monoclinic InGa<sub>2</sub>Al<sub>2</sub>P<sub>5</sub> (Cm) by PET-MAD-S 1.6+D3(BJ) (machine-learned potential) → volume 21.0 Å³/atom
In<sub>3</sub>Se<sub>2</sub>S, isolated sheet by DFT-r2SCAN (remark: doubtful) → ionization potential 6.37 eV
tetragonal ZrVTe<sub>8</sub> (P422) by DFT-PBEsol → lattice constant a 6.432 Å, lattice constant c 6.891 Å, density 6.774 g/cm³, mean distance to the nearest neighbour 2.827 Å, shortest distance from Te to its first shell of neighbours 2.815 Å, longest distance from Te to its first shell of neighbours 2.936 Å
orthorhombic ScTaGa<sub>2</sub>As<sub>2</sub> (F222), under biaxial strain of +1% in the (100) plane by SevenNet-l3i5 (machine-learned potential) → energy relative to the unstrained cell 1.698 meV/atom, mean in-plane stress, positive in tension 1.515 GPa
LiCaAlF<sub>6</sub> (LiCAF), under biaxial strain of -0.75% in the (0001) plane by DFT (LDA) → electron effective mass 0.57 m_e
rhombohedral ordered Sn<sub>2.5</sub>Ge<sub>0.5</sub>C<sub>2</sub> (R3m), 10 GPa by DFT-PBEsol → lattice constant a 3.524 Å, lattice constant c 46.08 Å, density 7.179 g/cm³, mean distance to the nearest neighbour 2.178 Å, shortest distance from Ge to its first shell of neighbours 2.519 Å, longest distance from Ge to its first shell of neighbours 2.554 Å
trigonal WTi<sub>3</sub>Se<sub>5</sub>TeS<sub>2</sub> (P3m1), shear strain of +3% between the [1-100] and [0001] directions by rVV10 → density of states within about 0.4 eV of the Fermi level 0.400 states/eV per atom
rhombohedral GaS (R-3m) by r2SCANh → theoretical smallest direct gap 2.430 eV [lab value: GaS (3-layer polytype, R-3m): band gap 2.55 eV (film, room-temperature photoluminescence)]